Computed values

formula, space group, system, experiment, method, remark, result
BaCuTeF, P4/nmm, -, "band gap 2.3 eV (P4/nmm, 298 K, bulk)", PBE0, -, calculated smallest direct gap 2.508 eV
orthorhombic B2 Fe1, "Pnma, No. 62", +2% biaxial strain in the (010) plane, unstrained B2 Fe1 (P6/mmm): volume 8.12 Å³/atom (diffraction), r²SCAN, -, volume 7.3 Å³/atom
monoclinic ordered Cd0.5Mg0.5Cl2, "C2/m, No. 12", -, -, PBE+D3(BJ), -, mean electron effective mass 0.45 m_e
In2 Se4 Sn1, -, two-dimensional crystal, -, HSE, doubtful: this k-mesh is coarse for a metal, work function 5.17 eV
trigonal C5 Ge1 Si5 Sn1, "P3m1, No. 156", +1% biaxial strain in the (0001) plane, -, PW91, -, density of states within about 0.4 eV of the Fermi level 0.113 states/eV per atom
tetragonal Co1 Mn1 Pd3 Pt3, "P-4m2, No. 115", -, -, GGA-PBEsol, -, net magnetic moment 0.92 μB/atom
rock-salt LiBr, "Fm-3m, No. 225", at 1.5 GPa, "LiBr (Fm-3m) at ambient pressure: density 3.46 g/cm³ (theoretical density); LiBr (rock-salt, Fm-3m) at ambient pressure: a = 5.5 Å (powder X-ray diffraction)", r²SCAN, -, lattice constant a 5.377 Å; density 3.711 g/cm³; mean distance to the nearest neighbour 2.688 Å; shortest distance from Li to its first shell of neighbours 2.688 Å; longest distance from Li to its first shell of neighbours 2.688 Å; change in volume -4.328 %
zinc-blende AlAs, -, -, band gap 2.2 eV (298 K), HSE06@PBE, -, calculated band gap 2.10 eV